Simulation summary

crystal  space group  case  functional  remark  result  observed
Ag2Pt  P-3m1  using the PtCu2 cell parameters  r2SCAN meta-GGA  -  density of states within about 0.2 eV of the Fermi energy 0.275 states/eV per atom; average Fermi velocity 11.03 10⁵ m/s; direction-averaged ω_p 8.326 eV; in-plane Drude plasma frequency 8.698 eV; c-axis Drude plasma frequency 7.528 eV; orientation-averaged ρλ product 8.080 10⁻¹⁶ Ω m²  -
NaAu2Sb  Fm-3m  -  DFT (PBEsol)  -  density of states within about 0.2 eV of the Fermi energy 0.320 states/eV per atom; average Fermi velocity 7.730 10⁵ m/s; elastic stiffness constant C11 78.74 GPa; elastic stiffness constant C12 78.82 GPa; elastic stiffness constant C44 38.39 GPa  -
Ir2Sr  Fd-3m  -  MS2  -  density of states within about 0.2 eV of the Fermi energy 0.998 states/eV per atom  -
CoTe  P63/mmc  -  vdW-DF-cx  doubtful  density of states within about 0.2 eV of the Fermi energy 0.894 states/eV per atom; average Fermi velocity 3.048 10⁵ m/s  -
CsCl-type ZnY  -  +1% (001) biaxial strain  DFT (PBE)  -  density of states within about 0.2 eV of the Fermi energy 1.127 states/eV per atom; average Fermi velocity 2.937 10⁵ m/s; energy difference ΔE with respect to the unstrained lattice 1.288 meV atom⁻¹; mean in-plane stress (negative in compression) 0.929 GPa  -
cubic Laves phase W2Zr  -  +0.5% (110) biaxial strain  rev-vdW-DF2  -  density of states within about 0.2 eV of the Fermi energy 0.467 states/eV per atom  -
Sn2CuAg  P-3m1  -  LDA (VWN)  -  density of states within about 0.2 eV of the Fermi energy 0.341 states/eV per atom; average Fermi velocity 10.67 10⁵ m/s  -
Ta2ZrC3  I4/mmm  -  DFT-LDA  -  density of states within about 0.2 eV of the Fermi energy 0.295 states/eV per atom  -
Rh3Ti  Pm-3m  -  SCAN  -  density of states within about 0.2 eV of the Fermi energy 0.851 states/eV per atom; average Fermi velocity 4.249 10⁵ m/s  -
YScN2  P4/nmm  using the ScInN2 cell parameters  DFT (PBEsol)  -  density of states within about 0.2 eV of the Fermi energy 0.035 states/eV per atom  -
Al2Ru3Cu  P-3m1  -  r2SCAN meta-GGA  -  density of states within about 0.2 eV of the Fermi energy 1.026 states/eV per atom; direction-averaged ω_p 4.694 eV; in-plane Drude plasma frequency 4.966 eV; c-axis Drude plasma frequency 4.098 eV; orientation-averaged ρλ product 7.914 10⁻¹⁶ Ω m²; basal-plane resistivity scaling figure of merit (ρ_0λ) 7.276 10⁻¹⁶ Ω m²  -
C15 CaIr2  Fd-3m  -  DFT (PBE)  -  density of states within about 0.2 eV of the Fermi energy 1.018 states/eV per atom  -
WVTaC2  R3m  -  DFT (PBEsol)  -  density of states within about 0.2 eV of the Fermi energy 0.601 states/eV per atom; Hill shear modulus 156.3 GPa; aggregate Young's modulus Y (VRH) 399.9 GPa; elastic stiffness constant C11 507.5 GPa; elastic stiffness constant C12 149.7 GPa; elastic stiffness constant C13 230.6 GPa  -
tungsten (W)  Im-3m  -  DFT-LDA  -  density of states within about 0.2 eV of the Fermi energy 0.469 states/eV per atom; average Fermi velocity 8.276 10⁵ m/s; direction-averaged ω_p 7.920 eV; orientation-averaged ρλ product 7.660 10⁻¹⁶ Ω m²  plasma energy = 6.4 eV; W (Im-3m): product of resistivity and mean free path = 10.1 10⁻¹⁶ Ω m² (film, by Fuchs' model, Fuchs-Sondheimer fit of resistivity against thickness)
hcp yttrium  P6_3/mmc  P = 3 GPa  AM05  -  density of states within about 0.2 eV of the Fermi energy 1.881 states/eV per atom; average Fermi velocity 2.688 10⁵ m/s  -
B2 ZrRu  Pm-3m  -  r2SCAN meta-GGA  -  density of states within about 0.2 eV of the Fermi energy 0.258 states/eV per atom; average Fermi velocity 7.450 10⁵ m/s; direction-averaged ω_p 4.758 eV; orientation-averaged ρλ product 17.56 10⁻¹⁶ Ω m²  -
Ag2Ga3  P-3m1  -  AM05  -  density of states within about 0.2 eV of the Fermi energy 0.407 states/eV per atom  -
hafnium carbide (HfC)  Fm-3m  using the TaC cell parameters  DFT (PBEsol)  -  density of states within about 0.2 eV of the Fermi energy 0.137 states/eV per atom; direction-averaged ω_p 3.601 eV; orientation-averaged ρλ product 27.18 10⁻¹⁶ Ω m²  -
AlB2-type niobium diboride  P6/mmm  -  DFT (PBEsol)  -  density of states within about 0.2 eV of the Fermi energy 0.336 states/eV per atom; average Fermi velocity 8.287 10⁵ m/s; Hill shear modulus 220.0 GPa; aggregate Young's modulus Y (VRH) 531.4 GPa; elastic stiffness constant C11 619.6 GPa; elastic stiffness constant C12 123.8 GPa  Young's modulus = 650 GPa (hexagonal)
vanadium (V)  Im-3m  P = 8 GPa  r2SCAN meta-GGA  -  density of states within about 0.2 eV of the Fermi energy 1.595 states/eV per atom; average Fermi velocity 4.322 10⁵ m/s; direction-averaged ω_p 8.552 eV; orientation-averaged ρλ product 3.398 10⁻¹⁶ Ω m²  V (Im-3m) at ambient pressure: plasma energy = 5.2 eV
WMo  P4/nmm  -  DFT (PBEsol)  -  density of states within about 0.2 eV of the Fermi energy 0.539 states/eV per atom; Hill shear modulus 140.4 GPa; aggregate Young's modulus Y (VRH) 364.9 GPa; elastic stiffness constant C11 519.8 GPa; elastic stiffness constant C12 196.7 GPa; elastic stiffness constant C13 194.8 GPa  -
ZrHf2C3  P-3m1  -  rev-vdW-DF2  -  density of states within about 0.2 eV of the Fermi energy 0.141 states/eV per atom  -
AuLiGe  P6_3/mmc  -  PBE+D3(BJ)  -  density of states within about 0.2 eV of the Fermi energy 0.278 states/eV per atom  -
rock-salt lanthanum monosulfide  Fm-3m  -2.4% (001) biaxial strain, out-of-plane dimension fixed  DFT (PBE)  -  density of states within about 0.2 eV of the Fermi energy 0.550 states/eV per atom; average Fermi velocity 7.089 10⁵ m/s; direction-averaged ω_p 5.896 eV; in-plane Drude plasma frequency 5.973 eV; c-axis Drude plasma frequency 5.739 eV; orientation-averaged ρλ product 11.02 10⁻¹⁶ Ω m²  -
silver indium selenide (AgInSe2)  R-3m  using the NaInSe2 cell parameters  revPBE  -  density of states within about 0.2 eV of the Fermi energy 0.275 states/eV per atom; average Fermi velocity 3.893 10⁵ m/s  -
MoZr2C  P6_3/mmc  -  r2SCAN meta-GGA  -  density of states within about 0.2 eV of the Fermi energy 0.985 states/eV per atom  -
Cu2La  P6/mmm  +2.4% [0001] uniaxial strain  DFT (PBE)  -  density of states within about 0.2 eV of the Fermi energy 0.601 states/eV per atom; average Fermi velocity 5.469 10⁵ m/s; energy difference ΔE with respect to the unstrained lattice 2.027 meV atom⁻¹; applied uniaxial stress (σ > 0 for tension) 1.229 GPa  -
rock-salt zirconium carbide  Fm-3m  [110], [001] shear strain component = +1.12%  revPBE  -  density of states within about 0.2 eV of the Fermi energy 0.155 states/eV per atom; average Fermi velocity 5.510 10⁵ m/s; direction-averaged ω_p 3.172 eV; orientation-averaged ρλ product 31.72 10⁻¹⁶ Ω m²; energy difference ΔE with respect to the unstrained lattice 0.800 meV atom⁻¹; shearing stress 1.726 GPa  -
AlCo2Mo  P4/mmm  -  r2SCAN meta-GGA  -  density of states within about 0.2 eV of the Fermi energy 0.381 states/eV per atom; average Fermi velocity 4.594 10⁵ m/s; Hill shear modulus 150.7 GPa; aggregate Young's modulus Y (VRH) 373.2 GPa; elastic stiffness constant C11 460.2 GPa; elastic stiffness constant C12 105.2 GPa  -
Al5MoNbTi  P4/mmm  -  DFT (PBE)  -  density of states within about 0.2 eV of the Fermi energy 0.578 states/eV per atom  -
Co2YSi2  I4/mmm  -  DFT (PBEsol)  -  density of states within about 0.2 eV of the Fermi energy 0.570 states/eV per atom; Hill shear modulus 101.2 GPa; aggregate Young's modulus Y (VRH) 250.5 GPa; elastic stiffness constant C11 269.2 GPa; elastic stiffness constant C12 103.2 GPa; elastic stiffness constant C13 108.4 GPa  -
ordered AlSb0.5P0.5  R-3m  -  DFT (PBEsol)  -  density of states within about 0.2 eV of the Fermi energy 0.372 states/eV per atom; average Fermi velocity 8.786 10⁵ m/s; Hill shear modulus 26.44 GPa; aggregate Young's modulus Y (VRH) 71.73 GPa; elastic stiffness constant C11 120.2 GPa; elastic stiffness constant C12 69.09 GPa  -